First-principles data

tetragonal AsCuTe₂ [P-4m2] by PBEsol => volume 28 Å³ per atom
trigonal Al₃As₂P [P3m1], biaxially strained by +0.5% in the (11-20) plane by PET-MAD-S 1.6 (machine-learned potential) => volume 22 Å³ per atom
AgCu2N [P4/mmm] by PBEsol => volume 15 Å³ per atom
Be3AlPBi2 [P-6m2], at 2 GPa by SevenNet-0 (machine-learned potential) => volume 19 Å³ per atom
BaSc2SnO6 [P4/mmm] by rigid-ion Morse (force field) => volume 13 Å³ per atom
cubic Mo₃Ti [Fm-3m] by PBE => volume 16 Å³ per atom
hexagonal CdMg₁₄Sb [P-6m2] by PBE => volume 23 Å³ per atom
Nb by PBE => volume 18 Å³ per atom [experimental value: volume 18.56 Å³/atom (diffraction)]
trigonal CoFeNi [P3m1] by PBE => volume 11 Å³ per atom
cubic In₄MgO₈Zn [F-43m] by PBE => volume 13 Å³ per atom
CdSiO3 [Pmn21], at 2 GPa by PET-OMAD-S (machine-learned potential) => volume 12 Å³ per atom [experimental value: CdSiO3 (P21/c) at ambient pressure: volume 12.62 Å³/atom (293 K, diffraction)]
rhombohedral Cd₂S₃Te₂Zn₃ [R3m], biaxially strained by +1% in the (11-20) plane by PBEsol => volume 25 Å³ per atom
rhombohedral BaFe₂O₆Ti [R3], -1% axial strain in the [0001] direction by PET-OMat-S (machine-learned potential) => volume 12 Å³ per atom
WMo3N4 [P-3m1] by PET-MAD-S 1.6 (machine-learned potential) => volume 10 Å³ per atom
tetragonal CuRu₄Ta₂Ti₃ [P4mm], biaxially strained by +0.8% in the (001) plane by PBEsol => volume 15 Å³ per atom
tetragonal GeS₄Y₂ [I-4m2] by PET-OMat-S (machine-learned potential) => volume 24 Å³ per atom